formula; space group; theory; remark; result; experiment
YFe4; I4/mmm, #139; DFT (PBE); -; "maximum local magnetic moment 2.11 μ_B; μ_0M 0.00 T; modulus of the electron spin polarization P(E_F) 0.0 %; energy gain of the FM state over the most stable alternative spin configuration -57.4 meV per magnetic atom"; -
Ag2FeCl4; I-42m, #121; r²SCAN+U+rVV10; -; "maximum local magnetic moment 3.51 μ_B; μ_0M 0.00 T; energy gain of the FM state over the most stable alternative spin configuration -1 meV per magnetic atom"; -
Mn3GaAs; P4/nmm, #129; r2SCAN meta-GGA; -; "maximum local magnetic moment 3.99 μ_B; μ_0M 0.00 T; modulus of the electron spin polarization P(E_F) 0.0 %; energy gain of the FM state over the most stable alternative spin configuration -103.9 meV per magnetic atom"; -
K2MnF5 (potassium pentafluoromanganate(III)); P4/mmm, #123; r²SCAN+U+rVV10; -; "maximum local magnetic moment 3.28 μ_B; μ_0M 0.00 T; energy gain of the FM state over the most stable alternative spin configuration -50 meV per magnetic atom"; -
Lu2Ni15Zn2; R-3m, #166; r2SCAN meta-GGA; -; "maximum local magnetic moment 0.46 μ_B; μ_0M 0.28 T; modulus of the electron spin polarization P(E_F) 55 %; energy gain of the FM state over the most stable alternative spin configuration 23 meV per magnetic atom"; -
CaCuO2; P4/mmm; r2SCAN meta-GGA; -; "maximum local magnetic moment 0.47 μ_B; μ_0M 0.00 T; energy gain of the FM state over the most stable alternative spin configuration -39 meV per magnetic atom"; ordered moment 0.51 μB (for Cu)
KMnCrF6; F-43m, #216; DFT (PBE); -; "maximum local magnetic moment 4.11 μ_B; μ_0M 0.70 T; energy gain of the FM state over the most stable alternative spin configuration 13 meV per magnetic atom"; -
CoF3 (cobalt trifluoride); C2/c, #15; HSE06 hybrid DFT; -; "maximum local magnetic moment 3.17 μ_B; μ_0M 0.00 T; energy gain of the FM state over the most stable alternative spin configuration -135 meV per magnetic atom"; CoF3 (R-3c): ordered moment 4.4 μB (for Co, 4.2 K)
Ni9Mo2O16; C2/m; r²SCAN+U; the magnetic order is undecided; "maximum local magnetic moment 1.67 μ_B; μ_0M 0.16 T; energy gain of the FM state over the most stable alternative spin configuration -50 meV per magnetic atom"; -
SrCoF6; R-3m; r²SCAN+U; -; "maximum local magnetic moment 0.89 μ_B; μ_0M 0.00 T; energy gain of the FM state over the most stable alternative spin configuration -1 meV per magnetic atom"; -
Ca2CoVO5; Ima2, #46; r²SCAN+U; -; "maximum local magnetic moment 2.44 μ_B; μ_0M 0.00 T; energy gain of the FM state over the most stable alternative spin configuration -28 meV per magnetic atom"; -
VOs; Pm-3m, #221; r2SCAN meta-GGA; -; "maximum local magnetic moment 0.82 μ_B; μ_0M 0.31 T; modulus of the electron spin polarization P(E_F) 65 %; energy gain of the FM state over the most stable alternative spin configuration 41 meV per magnetic atom"; -
EuIrZn2; Cmcm, #63; r2SCAN meta-GGA; -; "maximum local magnetic moment 6.68 μ_B; μ_0M 0.00 T; modulus of the electron spin polarization P(E_F) 0.0 %; energy gain of the FM state over the most stable alternative spin configuration -10 meV per magnetic atom"; -
Sr4Cu3ScO8; P4/mnc, #128; r2SCAN meta-GGA; -; "maximum local magnetic moment 0.43 μ_B; μ_0M 0.00 T; energy gain of the FM state over the most stable alternative spin configuration -61 meV per magnetic atom"; -
NaCr2O4; Pnma, #62; r²SCAN+U; -; "maximum local magnetic moment 2.19 μ_B; μ_0M 0.85 T; modulus of the electron spin polarization P(E_F) 100 %; energy gain of the FM state over the most stable alternative spin configuration 13 meV per magnetic atom"; -
CsNi8Bi8; P422; r²SCAN+rVV10; the magnetic order is undecided; "maximum local magnetic moment 0.43 μ_B; μ_0M 0.00 T; modulus of the electron spin polarization P(E_F) 0.0 %; energy gain of the FM state over the most stable alternative spin configuration -2 meV per magnetic atom"; -
VCrH4; R-3m, #166; r2SCAN meta-GGA; -; "maximum local magnetic moment 2.46 μ_B; μ_0M 0.00 T; modulus of the electron spin polarization P(E_F) 0.0 %; energy gain of the FM state over the most stable alternative spin configuration -86 meV per magnetic atom"; -
Y12Ni5Si2; Imm2, #44; r2SCAN meta-GGA; -; "maximum local magnetic moment 0.12 μ_B; μ_0M 0.02 T; modulus of the electron spin polarization P(E_F) 0.0 %; energy gain of the FM state over the most stable alternative spin configuration 4.3 meV per magnetic atom"; -
K2CoMn2S4; C222, #21; r2SCAN meta-GGA; -; "maximum local magnetic moment 4.02 μ_B; μ_0M 0.00 T"; -
Ca2FeMoO6; P21/c, #14; r²SCAN+U; -; "maximum local magnetic moment 3.95 μ_B; μ_0M 0.40 T; energy gain of the FM state over the most stable alternative spin configuration -80 meV per magnetic atom"; ordered moment 4 μB (for Fe, neutron diffraction), saturation moment per atom 0.37 μB (monoclinic double perovskite, ceramic, SQUID magnetometry)
K2Co2F9; P3m1, #156; r²SCAN+U; the magnetic order is undecided; "maximum local magnetic moment 2.98 μ_B; μ_0M 0.31 T; energy gain of the FM state over the most stable alternative spin configuration 0.0 meV per magnetic atom"; -
FeOsCl8; Cmcm; r²SCAN+U+rVV10; -; "maximum local magnetic moment 3.83 μ_B; μ_0M 0.00 T; energy gain of the FM state over the most stable alternative spin configuration -37 meV per magnetic atom"; -
LaMn3Cr4O12; C2/c, #15; r²SCAN+U; -; "maximum local magnetic moment 3.50 μ_B; μ_0M 1.25 T; energy gain of the FM state over the most stable alternative spin configuration 2 meV per magnetic atom"; -
GdCI; C2/m, #12; r²SCAN+rVV10; -; "maximum local magnetic moment 6.93 μ_B; μ_0M 0.00 T; modulus of the electron spin polarization P(E_F) 0.0 %; energy gain of the FM state over the most stable alternative spin configuration -14 meV per magnetic atom"; -
Fe4Co3Ge; R-3m, #166; DFT (PBE); -; "maximum local magnetic moment 2.77 μ_B; μ_0M 1.82 T; modulus of the electron spin polarization P(E_F) 0.0 %; energy gain of the FM state over the most stable alternative spin configuration 148 meV per magnetic atom"; -
MnPS4; P21/m, #11; r²SCAN+rVV10; -; "maximum local magnetic moment 3.67 μ_B; μ_0M 0.37 T; energy gain of the FM state over the most stable alternative spin configuration 4 meV per magnetic atom"; -
Na3GdI6; C2/m; DFT (PBE); -; "maximum local magnetic moment 6.91 μ_B; μ_0M 0.20 T; energy gain of the FM state over the most stable alternative spin configuration 0.0 meV per magnetic atom"; -
GdPdPt2; P4/mmm, #123; r2SCAN meta-GGA; -; "maximum local magnetic moment 7.01 μ_B; μ_0M 0.00 T; modulus of the electron spin polarization P(E_F) 0.0 %; energy gain of the FM state over the most stable alternative spin configuration -4 meV per magnetic atom"; -
RbKCoO3; Ama2; r²SCAN+U; -; "maximum local magnetic moment 2.85 μ_B; μ_0M 0.00 T; energy gain of the FM state over the most stable alternative spin configuration -309 meV per magnetic atom"; -
VMn2SiB4; Pmmm, #47; DFT (PBE); -; "maximum local magnetic moment 0.97 μ_B; μ_0M 0.34 T; modulus of the electron spin polarization P(E_F) 16 %; energy gain of the FM state over the most stable alternative spin configuration 1 meV per magnetic atom"; -
ThCr2Si2-type RbCo2Se2; -; r2SCAN meta-GGA; -; "maximum local magnetic moment 2.08 μ_B; μ_0M 0.00 T; energy gain of the FM state over the most stable alternative spin configuration -8 meV per magnetic atom"; ordered moment 0.59 μB (single crystal, for Co, SQUID-VSM magnetisation)
TlFeSe2; C2/m, #12; r²SCAN+rVV10; -; "maximum local magnetic moment 3.24 μ_B; μ_0M 0.00 T; energy gain of the FM state over the most stable alternative spin configuration -494 meV per magnetic atom"; ordered moment 2.1 μB (for Fe, moment perpendicular to chain)